Compound  Symmetry  System  Method  Remark  Result  lab value
Ga$_2$TeSe  R3m, No. 160  -  HSE06@PBE  -  theoretical smallest direct gap 1.023 eV  GaTe0.5Se0.5 (alloy, monoclinic, C2/m): band gap 1.8 eV (nanostructure, photoluminescence)
cobalt monoaluminide  Pm$\bar{3}$m, No. 221  in the unit cell of RuAl  DFT (PBE)  doubtful  net spin moment 0.02 μB/atom  -
cubic rubidium hexabromostannate(IV)  -  -  PET-OMat-S (machine-learned potential)  -  cell volume per atom 37.3 Å³/atom  -
NiFe  R-3m  -  LAK  -  net spin moment 1.80 μB/atom  Fe0.5Ni0.5 (alloy, Fm-3m): saturation moment per atom 1.65 μB (magnetisation)
AlInPd  F$\bar{4}$3m, No. 216  -  SevenNet-0 (machine-learned potential)  without LO-TO splitting  top zone-centre optical mode 184 cm^-1  -
NiAs-type titanium(II) telluride  -  -  PET-MAD-S 1.6 (machine-learned potential)  -  cell volume per atom 21.4 Å³/atom  volume 20.34 Å³/atom (diffraction)
SnCO$_4$  I$\bar{4}$, No. 82  +2.4% biaxial strain in (001), no Poisson relaxation  DFT (PBE)  -  average nearest-neighbor distance 1.506 Å; shortest Sn–neighbor distance in the first coordination shell 2.005 Å; maximum first-shell Sn–neighbour separation r$_{max}$ 2.005 Å  -
Pb$_8$SnSi  Cm, No. 8  -  r2SCAN meta-GGA  -  mean density of states in a window of roughly ±0.2 eV centred on E$_F$ 0.213 states/eV per atom  -